compound	symmetry	system	method	remark	result	experimental value
MoPO4	Cmcm	at 15 GPa	revTPSS	not the ground state	calculated band gap 0.33 eV	-
DyCuPb	F-43m	-	HSE06	doubtful: the cells may be in different spin or electronic states, so their differences needn't come from the stated change	net magnetization 1.67 Bohr magnetons per atom	-
Mg2CdZn2Se5	I-4m2	+3.6% uniaxial strain along [100], other dimensions held	HSE06	-	mean NN distance 2.558 Å; distance from magnesium to the closest atom in its first coordination shell 2.580 Å; longest center-to-vertex distance in the Mg coordination polyhedron 2.607 Å	-
gamma-GaSe	R3m	+1.6% uniaxial strain along [1-100]	DD-r2SCANH	-	calculated direct gap E_g,dir 1.942 eV	unstrained GaSe (R3m): band gap = 2.0 eV
Co2Ru2GeSi	P4mm	-	r2SCAN	doubtful	lowest optical-branch frequency at the BZ center (negative for an imaginary mode) -228.3 1/cm	-
WTiMo2S8	Imm2	+2.4% uniaxial strain along [001]	r2SCAN+D3(BJ)	-	longest center-to-vertex distance in the Mo coordination polyhedron 2.435 Å; average Poisson strain -0.438 %	-
Mg4Sc6HfZr	I4/mmm	+1% biaxial strain in the (001) plane	HSE06	-	calculated band gap 0.00 eV	-
PdTa2O6	Cmmm	-	LAK	doubtful: it includes the strain energy of another functional's geometry	formation energy per atom -2.48 eV per atom	-
KLuTe4	P4/nbm	-	r2SCAN	without LO-TO splitting	ω_max(Γ) 179 1/cm	-
GeTe3	P4/mmm	-	revTPSS	-	average volume per atom 29.5 Å³ per atom	-
HgGa4As4Se	R3m	+3.6% uniaxial strain along [1-100]	r2SCAN-L	-	calculated direct gap E_g,dir 0.150 eV	-
Ga4NAs2P	R3m	-	r2SCAN	-	average volume per atom 19.2 Å³ per atom	-
UBi2O6	P-3m1	+3% biaxial strain in the (0001) plane, other dimensions held	mTASK	-	calculated direct gap E_g,dir 2.449 eV	-
Y6IrO12	R-3	+4.5% uniaxial strain along [0001]	r2SCAN	-	net magnetization 0.16 Bohr magnetons per atom	-
LuCuO2	R-3m	-	PBEsol	-	effective mass of electrons 0.65 m₀	-
SnSeHBr	R3m	-	r2SCAN+rVV10	-	average volume per atom 19.9 Å³ per atom	-
Sn2Ge13Si	P3m1	-	PET-OMat-S (machine-learned potential)	-	average volume per atom 25.2 Å³ per atom	-
BeCd4S5	I-4	-	GLLB-SC	-	effective mass of electrons 0.21 m₀	-
Ti4GaC3 MAX phase	-	+2% biaxial strain in the (0001) plane, other dimensions held	PET-OMAD-S (machine-learned potential)	-	elastic strain energy 12.41 meV per atom; average of the two in-plane principal stresses (tension taken as positive) 8.169 GPa	-
MnIr2Al4	R-3m	-	MACE-MPA-0 (machine-learned potential)	-	shear modulus (VRH average) 74.46 GPa; E_Hill 193.0 GPa; elastic constant C11 280.3 GPa; elastic constant C12 118.8 GPa; elastic constant C13 82.57 GPa; elastic constant C33 292.1 GPa	-
CoNi2Cu3Al6	Pm	+4.5% biaxial strain in the (001) plane	BLYP	-	net magnetization 0.00 Bohr magnetons per atom	-
Sc3Ag3CrSe8	R-3m	-	PBEsol+DMFT	-	calculated band gap 0.00 eV	-
SnZnO2	P4mm	-	LAK	-	near-Fermi-level density of states (DOS, window half-width ≈ 0.4 eV) 0.140 states/eV per atom	-
Ga6Al2Se5S3	P3m1	at 2 GPa	CAM-B3LYP	-	calculated band gap 4.29 eV	-
V3Si5C8	P3m1	on the lattice of Nb3Si5C8	r2SCAN	-	net magnetization 0.19 Bohr magnetons per atom	-
NiCu15	P-6m2	-	SevenNet-0 (machine-learned potential)	-	lowest optical-branch frequency at the BZ center (negative for an imaginary mode) 73.50 1/cm	-
CdI2-type iron(II) bromide	-	spins parallel	r2SCAN+rVV10	-	near-Fermi-level density of states (DOS, window half-width ≈ 0.4 eV) 0.719 states/eV per atom; spin polarisation in the vicinity of the Fermi level -100 %; maximum local spin moment 3.573 Bohr magnetons	FeBr2 (P-3m1): ordered moment = 4.2 μB (for Fe, 4.2 K)
BaYAlO4	Imma	on the lattice of BaScAlO4	PBEsol	-	effective mass of electrons 0.56 m₀	-
HfSnS2Se2	P2/m	-	r2SCAN+rVV10	-	near-Fermi-level density of states (DOS, window half-width ≈ 0.2 eV) 0.096 states/eV per atom	-
MgSc2SiSe6	R-3	-	SevenNet-0 (machine-learned potential)	-	elastic constant C44 18.59 GPa; Poisson's ratio ν_H in the Hill approximation 0.325; longitudinal wave velocity of the polycrystalline aggregate 4.042 km/s; polycrystalline transverse sound velocity 2.057 km/s; Debye temperature from elastic wave velocities 241.1 K	-
HfTiNi2Cu2In2	P-4m2	P-4m2 order with 100% unlike pairs	r2SCAN	-	near-Fermi-level density of states (DOS, window half-width ≈ 0.4 eV) 0.472 states/eV per atom	-
gadolinium cuprate	I4/mmm	at 4 GPa	PET-OMat-S (machine-learned potential)	-	average volume per atom 12.7 Å³ per atom	Gd2CuO4 (I4/mmm) at ambient pressure: volume = 12.75 Å³/atom (diffraction)